Simulation summary

We ran PET-OMat-S (machine-learned potential) on Zr2PdSb3 (P-4m2) (-1.5% biaxial strain in the (001) plane) (remark: without LO-TO splitting) and found that its top optical phonon is 192 cm⁻¹. We ran DFT (PBEsol) on HgZnSi2P4 (I-4) and found that its energy of formation is -0.21 eV per atom. When the strontium cadmium arsenide Sr2CdAs2 (Cmc21, orthorhombic) is calculated with DFT (PBEsol), the volume is 28.0 Å³ per atom. As measured, it has a volume of 28.52 Å³/atom (150 K, diffraction). When BaNbSbO6 (Cm, monoclinic) is calculated with r2SCAN meta-GGA (remark: doubtful), the hole mass (harmonic mean over directions) is 3.761 m_e. We ran MACE-MPA-0 (machine-learned potential) on MgCu2SnSSe3 (Cm, monoclinic) and found that its volume is 23.7 Å³ per atom. We ran HSE06+D3(BJ) on Hf4ZrS9Te (P3m1, trigonal) (+1.5% uniaxial strain along [11-20]) and found that its volume is 22.1 Å³ per atom. When SrCaAuAs (F-43m) is calculated with BEEF-vdW, the mean electron mass is 0.16 electron masses. When nickel(II) telluride (Cmcm, orthorhombic) (on the lattice of PtTe) is calculated with DFT-LDA, the density of states within about 0.2 eV of the Fermi level is 0.812 states/eV per atom and the mean Fermi velocity is 3.803 10⁵ m/s.